When lanthanum chromium phosphide (LaCr2P2) [I4/mmm, No. 139] is calculated with PBEsol (remark: without LO-TO splitting), the highest optical phonon frequency at Γ is 391 1/cm.
We ran PET-OMat-S (machine-learned potential) on MoIr4Cu3Al4 [C2] (remark: without LO-TO splitting) and found that its highest optical phonon frequency at Γ is 382 1/cm.
When Mg2La2Sb2N [I4/mmm, No. 139] is calculated with PBEsol (remark: without LO-TO splitting), the highest optical phonon frequency at Γ is 399 1/cm.
When BaYPt2 [P4/mmm] is calculated with PBEsol (remark: without LO-TO splitting), the highest optical phonon frequency at Γ is 178 1/cm.
When the Pt-Ni compound Pt3Ni5 [R3m, No. 160] is calculated with MEAM (force field) (remark: without LO-TO splitting), the highest optical phonon frequency at Γ is 296 1/cm.
When the V-Ag-Al compound VAgAl2 [P4/mmm, No. 123] is calculated with PET-OMat-S (machine-learned potential) (remark: without LO-TO splitting), the highest optical phonon frequency at Γ is 346 1/cm.
When niobium gallium antimonide (Nb4GaSb2) [I4/mcm, No. 140] is calculated with PBEsol (remark: without LO-TO splitting), the highest optical phonon frequency at Γ is 331 1/cm.
We ran PET-OMat-S (machine-learned potential) on MnCoNi2 [I4/mmm] (remark: without LO-TO splitting) and found that its highest optical phonon frequency at Γ is 271 1/cm.
We ran N12 on SrTeO4 [C2/c] (remark: without LO-TO splitting) and found that its highest optical phonon frequency at Γ is 780 1/cm.
When the Mo-Co compound MoCo2 [Cmcm, No. 63] is calculated with SevenNet-l3i5 (machine-learned potential) (remark: without LO-TO splitting), the highest optical phonon frequency at Γ is 267 1/cm.
When the Sr-Pd-Al compound SrPd2Al [R-3m, No. 166] is calculated with PET-OMat-S (machine-learned potential) (remark: without LO-TO splitting), the highest optical phonon frequency at Γ is 280 1/cm.
When Cu2InSeS2 [Cc, No. 9] is calculated with PET-OMAD-S (machine-learned potential) (remark: without LO-TO splitting), the highest optical phonon frequency at Γ is 316 1/cm.
We ran MACE-MPA-0 (machine-learned potential) on the Sc-Zn-In compound ScZnIn [P6_3mc, No. 186] (remark: without LO-TO splitting) and found that its highest optical phonon frequency at Γ is 197 1/cm.
We ran PET-OMAD-S (machine-learned potential) on Mg3Sc3CuGe2 [P-62m] (remark: without LO-TO splitting) and found that its highest optical phonon frequency at Γ is 332 1/cm.
When cesium rubidium iodide (CsRb4I5) [Immm, No. 71] is calculated with PET-OMat-S (machine-learned potential) (remark: without LO-TO splitting), the highest optical phonon frequency at Γ is 79 1/cm.
When yttrium platinum silicide (Y2PtSi) [P2_1/m, No. 11] is calculated with PET-OMAD-S (machine-learned potential) (remark: without LO-TO splitting), the highest optical phonon frequency at Γ is 276 1/cm.
We ran PET-OMAD-S (machine-learned potential) on sodium silver carbide (NaAgC2) [P4/mmm, No. 123] (remark: without LO-TO splitting) and found that its highest optical phonon frequency at Γ is 1976 1/cm. In experiments on it, the highest zone-centre phonon is 1965 cm⁻¹ (powder, Raman).
When the Ba-Y-Ru compound BaY3Ru [P6_3/mmc, No. 194] is calculated with PET-OMAD-S (machine-learned potential) (remark: without LO-TO splitting), the highest optical phonon frequency at Γ is 210 1/cm.
We ran PBEsol on HfNbAu [P4/nmm] (remark: without LO-TO splitting) and found that its highest optical phonon frequency at Γ is 228 1/cm.
We ran MACE-MPA-0 (machine-learned potential) on the Ti-Au-Cu-In compound TiAuCuIn [F-43m, No. 216] (remark: without LO-TO splitting) and found that its highest optical phonon frequency at Γ is 155 1/cm.
We ran PBEsol on potassium silver vanadium chloride (K2AgVCl6) [P-3m1, No. 164] (remark: without LO-TO splitting) and found that its highest optical phonon frequency at Γ is 316 1/cm.
When the Rh-Ni-Cu compound RhNiCu4 [P4/mmm, No. 123] is calculated with PBEsol (remark: without LO-TO splitting), the highest optical phonon frequency at Γ is 275 1/cm.
We ran PBEsol on Ag2Cu7 [C2/m] (remark: without LO-TO splitting) and found that its highest optical phonon frequency at Γ is 254 1/cm.
When Pt2PdNi3 [P3m1] is calculated with PBEsol (remark: without LO-TO splitting), the highest optical phonon frequency at Γ is 282 1/cm.
We ran PBEsol on magnesium gallium telluride (MgGa2Te4) [I-42m, No. 121] (remark: without LO-TO splitting) and found that its highest optical phonon frequency at Γ is 259 1/cm.
We ran PBEsol on zirconium niobium ruthenium carbide (ZrNbRuC) [P-6m2, No. 187] (remark: without LO-TO splitting) and found that its highest optical phonon frequency at Γ is 597 1/cm.
We ran PBEsol on Al4P2AsSb [P3m1] (remark: without LO-TO splitting) and found that its highest optical phonon frequency at Γ is 425 1/cm.
When RhClI2 [C2/m, No. 12] is calculated with PET-MAD-S 1.6+D3(BJ) (machine-learned potential) (remark: without LO-TO splitting), the highest optical phonon frequency at Γ is 268 1/cm.
We ran PBEsol on Ba2Cu3Se2O2 [I4/mmm, No. 139] (remark: without LO-TO splitting) and found that its highest optical phonon frequency at Γ is 426 1/cm.
When tantalum vanadium carbide (TaV5C6) [C2/m, No. 12] is calculated with PET-OMAD-S (machine-learned potential) (remark: without LO-TO splitting), the highest optical phonon frequency at Γ is 776 1/cm.
When GaSiO3 [P-31m, No. 162] is calculated with PBEsol (remark: without LO-TO splitting), the highest optical phonon frequency at Γ is 796 1/cm.
When scandium zinc silicide (Sc4Zn3Si) [R-3m, No. 166] is calculated with PBEsol (remark: without LO-TO splitting), the highest optical phonon frequency at Γ is 308 1/cm.